Calculated properties

Compound; Space group; Case; Theory; Remark; Result; expt.
SnInAu; #38; -; PET-OMAD-S (machine-learned potential); -; formation energy -0.20 eV/atom; -
Zr2NS; #123; -; SevenNet-0 (machine-learned potential); -; formation energy -1.29 eV/atom; -
MoSeTe; -; sheet; DFT-HSE06; doubtful; ionization potential 5.90 eV; -
ordered Hf0.5Zr0.5Se2; -; sheet, strained +0.8% along both in-plane axes; DFT-r2SCAN; -; electron affinity 5.06 eV; -
NiPtCoCu; #47; under biaxial strain of +1.5% in the (100) plane; DFT-PBEsol; -; "density of states at the Fermi level 1.350 states/eV per atom; mean Fermi velocity 2.499 10⁵ m/s; spin polarisation near the Fermi level -68.18 %; largest spin moment on one atom 1.794 μB"; -
Co3RuSi8; #65; -; DFT (LDA); -; formation energy -0.53 eV/atom; -
MnNaO2; #2; -; WC; -; magnetic moment 0.00 μB/atom; -
VO2(B); #12; -; DFT-PBE; -; mean distance from the V site to its first shell of neighbours 1.922 Å; -
Hf2ZrS6; -; sheet, -0.75% biaxial strain in its plane; HSEsol; -; electron affinity 5.10 eV; -
LaNdI4; -; sheet; DFT-PBEsol; -; "density of states within about 0.2 eV of the Fermi level 1.073 states/eV per atom; spin polarisation near the Fermi level 68.07 %; largest spin moment on one atom 3.416 μB"; -
ordered Ge1.5Si1.5N4; #6; -; DFT-PBEsol; -; electron effective mass 0.36 m_e; -
PtRbCsCl6; #216; at a pressure of 2 GPa; HSE06@PBE; -; calculated band gap 3.09 eV; -
PbLaGe; #187; -; PBEsol+SOC; -; "density of states within about 0.2 eV of the Fermi level 0.610 states/eV per atom; mean Fermi velocity 5.028 10⁵ m/s"; -
GaAlO3; Pm-3m; -; DFT-PBEsol; -; volume 9.6 Å³/atom; -
MoRuN2; #166; at a pressure of 8 GPa; DFT-PBEsol; -; volume 9.4 Å³/atom; -
α-PbCsBr3; -; -; PET-OMAD-S (machine-learned potential); -; lowest optical phonon at the zone centre (negative if imaginary) -26.55 cm⁻¹; -
ordered ZrCoSb0.75As0.25; #215; -; DFT-PBEsol; -; volume 17.6 Å³/atom; -
MoSSe; #187; -0.5% uniaxial deformation along [0001]; GFN1-xTB (tight binding); doubtful: it relaxed to a cell whose proportions differ from the given one's by over 8%; volume 18.9 Å³/atom; -
Ta3MnLi2O8; #160; +2% uniaxial deformation along [0001]; SevenNet-l3i5 (machine-learned potential); -; volume 12.0 Å³/atom; -
Re2MoO9; Cmmm; -; r²SCAN+rVV10; -; calculated band gap 0.00 eV; -
Ag2YP2; #139; -; PET-OMat-S (machine-learned potential); -; formation energy -0.43 eV/atom; -
SiO2; P6222; +3% uniaxial strain along [0001]; TPSS; -; electron effective mass 0.54 m_e; SiO2 (amorphous): electron mass = 0.5 m_e (film, tunnelling effective mass, thermally grown thin oxide, Fowler-Nordheim tunnelling)
WZrS4; #187; under biaxial strain of +2% in the (0001) plane; PBE+D3(BJ); -; "energy relative to the unstrained cell 10.17 meV/atom; mean in-plane stress, positive in tension 4.366 GPa"; -
wurtzite InSb; P63mc; -; DFT-PBE; -; "density 5.377 g/cm³; mean distance to the nearest neighbour 2.871 Å; lattice constant a 4.681 Å; lattice constant c 7.699 Å; mean distance from the In site to its 4 nearest neighbours 2.873 Å"; "InSb (F-43m): density = 5.775 g/cm³ (298 K); InSb (P63mc): a = 4.571, c = 7.522 Å (nanostructure, X-ray diffraction)"
rock-salt MgO; -; under biaxial strain of +1% in the (001) plane; DFT-PBE; -; volume 9.8 Å³/atom; unstrained MgO (Fm-3m): volume = 9.34 Å³/atom (diffraction)
WHfO5; #6; -1.2% uniaxial deformation along [001]; DFT-PBEsol; -; volume 13.5 Å³/atom; -
WSe3; P-421m; +1.6% biaxial strain in the (001) plane; DFT-HSE06; -; calculated band gap 0.79 eV; -
CoSrNO2; #123; +2.4% uniaxial deformation along [110]; DFT-PBEsol; -; magnetic moment 0.07 μB/atom; -
cubic HfO2; Fm-3m; -; PET-MAD-S 1.6 (machine-learned potential); -; volume 10.8 Å³/atom; volume = 11.15 Å³/atom (diffraction)
CaCu5-type Ni5La; -; under biaxial strain of +0.5% in the (0001) plane; DFT (LDA); -; volume 13.4 Å³/atom; unstrained Ni5La (P6/mmm): volume = 14.46 Å³/atom (diffraction)
Si; #12; +2.4% uniaxial deformation along [100]; PET-MAD-S 1.6 (machine-learned potential); without LO-TO splitting; highest zone-center phonon 529 cm-1; unstrained Si (Fd-3m): highest zone-centre phonon = 520 cm⁻¹ (Raman scattering)
GeSi3; P3m1; -1.2% biaxial strain in the (0001) plane; Tersoff (force field); -; "energy relative to the unstrained cell 3.925 meV/atom; mean in-plane stress, positive in tension -2.576 GPa"; -